DFT results

Task: estimate the BLYP result for Y2PBrCl2 (Pmmm).
Answer: D(E) averaged from about 0.2 eV below to about 0.2 eV above EF 0.289 states/eV per atom

Q: What does optB88-vdW give for AuCuSn8 (C222) (-1% uniaxial strain along [100])?
A: The theoretical electronic band gap is 0.00 eV.

Task: estimate the DFT-PBEsol result for GaZnInO4 (R3m).
Answer: mass density 6.394 g cm⁻³, average distance from each atom to its closest neighbor 1.982 Å, a-axis lattice constant 3.312 Å, lattice constant c 25.74 Å and mean Ga-site bond distance (CN = 5) 1.933 Å
In experiments on GaZnInO4 (amorphous), the density is 5.9 g/cm³ (film, X-ray reflectivity).

Q: What does DFT (r2SCAN) give for galena (PbS)?
A: The theoretical electronic band gap is 0.63 eV.
When it is measured, the band gap is 0.41 eV (powder, diffuse reflectance).

Task: estimate the DFT-PBEsol result for W2GeSi3 (C2/m) (+1.5% uniaxial strain along [100]).
Answer: a-axis lattice constant 9.278 Å, unit-cell parameter b 9.123 Å, lattice constant c 4.577 Å, mass density 10.42 g cm⁻³, average distance from each atom to its closest neighbor 2.620 Å and smallest first-neighbour distance of tungsten 2.610 Å

Q: What does HSE06@PBE give for chalcopyrite AgGaSe2 (-1.2% biaxial strain in the (001) plane)?
A: The theoretical electronic band gap is 1.29 eV.
In the lab, unstrained AgGaSe2 (I-42d) shows a band gap of 1.83 eV (direct).

Task: estimate the DFT (LDA) result for Sn5C4Ge (R3m) (remark: doubtful).
Answer: D(E) averaged from about 0.2 eV below to about 0.2 eV above EF 0.137 states/eV per atom

Q: What does DFT-PBE give for Ag3Bi2SbS6 (P-3m1) (at 1.5 GPa)?
A: The a-axis lattice constant is 3.998 Å, the lattice constant c is 18.79 Å, the mass density is 6.738 g cm⁻³, the average distance from each atom to its closest neighbor is 2.774 Å, the smallest first-neighbour distance of bismuth is 2.840 Å and the maximum first-shell bond length around bismuth is 2.841 Å.

Q: What does DFT-PBE give for Ga5AlP6 (Cm) (-2% biaxial strain in the (001) plane)?
A: The hole effective mass (harmonic mean over directions) is 0.251 mₑ.

Q: What does DFT-PBEsol give for In2YAlN4 (Pm)?
A: The me* is 0.12 mₑ.

Q: What does RPBE give for B2 CuTi (Pm-3m)?
A: The heat of formation is -0.04 eV atom⁻¹.
In the lab, CuTi (P4/nmm) shows a formation enthalpy of -22.25 kJ/mol (calorimetry).

Task: estimate the EAM (force field) result for L12 Ni3Fe (Pm-3m) (+0.8% biaxial strain in the (110) plane).
Answer: ΔE vs. the undeformed cell 2.502 meV atom⁻¹ and average in-plane stress (σxx + σyy)/2 (tensile > 0) 4.695 GPa

Q: What does SevenNet-0 (machine-learned potential) give for Sr2HfFeO6 (Fm-3m)?
A: The volume is 13.0 Å^3/atom.

Task: estimate the PBE+D3(BJ) result for TaWAs2Cl2 (P-6m2) (at 8 GPa).
Answer: D(E) averaged from about 0.2 eV below to about 0.2 eV above EF 0.476 states/eV per atom

Task: estimate the GLLB-SC result for Cd3SSe2 (R3) (+2% biaxial strain in the (0001) plane).
Answer: hole effective mass (harmonic mean over directions) 0.309 mₑ

Task: estimate the PBE+D3(BJ) result for Al4PN3 (P-43m).
Answer: volume 12.6 Å^3/atom